Simulation summary

Within rVV10, C5H12Cl2N4OZn (P-1) (at 1.5 GPa) is found to have a volume of 9.5 Å³ per atom. Measurements on C5H12Cl2N4OZn (P-1) at ambient pressure find a volume of 11.14 Å³/atom (100 K, diffraction). Cl (P21/c) was studied in rev-vdW-DF2, where its volume equals 26.3 Å³ per atom. Experiment gives Cl (Cmce) a volume of 28.86 Å³/atom (113 K, diffraction). Within DFT (PBEsol), BiP (C2/m) (P = 0.5 GPa) is found to have a volume of 27.2 Å³ per atom. Within rVV10, C7H3AtN4 (P21) (P = 1.5 GPa) is found to have a volume of 12.2 Å³ per atom. Co2Ag3Ni3 (Amm2) was studied in DFT (PBEsol), where its volume equals 12.8 Å³ per atom. In4NP2As (P-4m2) (Pmm2 ordered phase, 57% dissimilar pairs) was studied in PET-OMat-S (machine-learned potential), where its volume equals 24.1 Å³ per atom. Cu2Au2In3Sn (Pmm2) was studied in DFT (r2SCAN), where its volume equals 19.6 Å³ per atom. Ba2BiBr (R-3m) was studied in r2SCAN+rVV10, where its volume equals 42.3 Å³ per atom. Within hybrid DFT (HSE06), W3CAs (Cmcm) is found to have a volume of 13.5 Å³ per atom. Within r2SCAN+rVV10, C3H9ClSi (P21/m) (P = 0.5 GPa) is found to have a volume of 10.2 Å³ per atom. As measured, C3H9ClSi (P21/m) at ambient pressure has a volume of 11.72 Å³/atom (157 K, diffraction). Mg6GeO8 (Fm-3m) was studied in DFT (r2SCAN), where its volume equals 9.8 Å³ per atom. LuScCu2O2Se2 (P4mm) (-1.5% uniaxial strain parallel to [110]) was studied in DFT (r2SCAN), where its volume equals 15.3 Å³ per atom. Cs2La2TeSe3 (P3m1) was studied in DFT (r2SCAN), where its volume equals 38.1 Å³ per atom. V3Ni2Ge3 (Cmcm) was studied in DFT (PBE), where its volume equals 13.7 Å³ per atom. NbV4Ni (F-43m) was studied in DFT (r2SCAN), where its volume equals 14.0 Å³ per atom. Within r2SCAN+D3(BJ)-ATM, AgSbS16F6 (C2/c) (at 1.5 GPa) is found to have a volume of 19.9 Å³ per atom. Measurements on AgSbS16F6 (C2/c) at ambient pressure find a volume of 21.92 Å³/atom (diffraction). Within AM05, Y2ScInN (P4/mmm) is found to have a volume of 20.3 Å³ per atom. Within DFT (PBEsol), CrMn2Co (Fm-3m) (remark: doubtful) is found to have a volume of 11.2 Å³ per atom. NiAg3Al3 (R3m) was studied in DFT (r2SCAN), where its volume equals 15.5 Å³ per atom. CsTaBr6 (C2/m) was studied in DFT (r2SCAN), where its volume equals 39.1 Å³ per atom. Within PET-OMat-S (machine-learned potential), Cs2CaMn2Te4 (C2/m) is found to have a volume of 38.0 Å³ per atom. Within rev-vdW-DF2, MnGeTe3 (R-3) (alternating spin-up and spin-down (0001) planes) is found to have a volume of 27.2 Å³ per atom. Ta3Fe (Pm-3n) was studied in DFT (r2SCAN), where its volume equals 16.1 Å³ per atom. beta-tetrathiafulvalene (C6H4S4) (P = 3 GPa) was studied in HSE06+D3, where its volume equals 12.4 Å³ per atom. Experimentally, C6H4S4 (P-1) at ambient pressure has a volume of 14.46 Å³/atom (100 K, diffraction).